Computed values

We ran N12 on Hg2Al7InSb8Te2 [#6] and found that its volume is 30.4 Å³/atom. We ran PBEsol on the cesium rubidium palladium hydride CsRbPdH2 [#63] and found that its volume is 24.3 Å³/atom. When the Ag-Pd-Bi compound AgPd2Bi [#123] is calculated with PBEsol, the volume is 17.8 Å³/atom. When the Rh-Co-Ag compound RhCo3Ag2 [#1] is calculated with PBEsol, the volume is 13.2 Å³/atom. We ran PBEsol on Ba2IrCuS4O2 [#12] and found that its volume is 18.6 Å³/atom. When Au2CdSiSe4 [#31] is calculated with r2SCAN, the volume is 25.8 Å³/atom. We ran HSE06 on Sr2Mg2Zn3CuSi4 [#8] and found that its volume is 19.9 Å³/atom. When the potassium indium bromide KInBr3 [#146] is calculated with PET-OMAD-S+D3(BJ) (machine-learned potential), the volume is 33.2 Å³/atom. We ran r2SCAN on the Au-Ag-Sn compound Au6Ag5Sn [#12] and found that its volume is 17.9 Å³/atom. When MgZn3Ge2Si2O12 [#1] is calculated with MACE-MPA-0+D3(BJ) (machine-learned potential), the volume is 11.4 Å³/atom. We ran PET-OMAD-S (machine-learned potential) on the gold indium antimonide AuInSb [#156] and found that its volume is 24.1 Å³/atom. We ran PBEsol on L10 FeNi [P4/mmm] and found that its volume is 10.8 Å³/atom. When it is measured, the volume is 11.49 Å³/atom (diffraction). We ran EAM (force field) on MoW3 [Fm-3m] and found that its volume is 15.9 Å³/atom. We ran HSE06 on the cadmium mercury selenide Cd3HgSe4 [#31] and found that its volume is 29.1 Å³/atom. We ran r2SCAN on the calcium manganese germanide CaMn4Ge6 [#121] (remark: doubtful) and found that its volume is 16.8 Å³/atom. When the Mg-Hf-Zr-Ni compound Mg3Hf2ZrNi3 [#38] is calculated with r2SCAN, the volume is 16.9 Å³/atom. When the Co-Mg-In compound CoMg3In [#123] is calculated with PET-OMat-S (machine-learned potential), the volume is 22.9 Å³/atom. When RbBrF6 [#166] is calculated with PBEsol, the volume is 16.8 Å³/atom. When InSbSe3 [#156] is calculated with PET-MAD-S 1.6+D3(BJ) (machine-learned potential), the volume is 26.2 Å³/atom. When LuOH [#166] is calculated with SevenNet-l3i5 (machine-learned potential), the volume is 11.7 Å³/atom. When CuSiP2 [I-42d] is calculated with MS1, the volume is 17.8 Å³/atom. We ran PBEsol on K2NaLiPbO4 [Cm] and found that its volume is 15.2 Å³/atom. We ran PBEsol on Pb2Si7Ge [#8] and found that its volume is 23.4 Å³/atom. When the Fe-Co-Pt compound FeCoPt6 [#225] is calculated with PBEsol, the volume is 14.2 Å³/atom.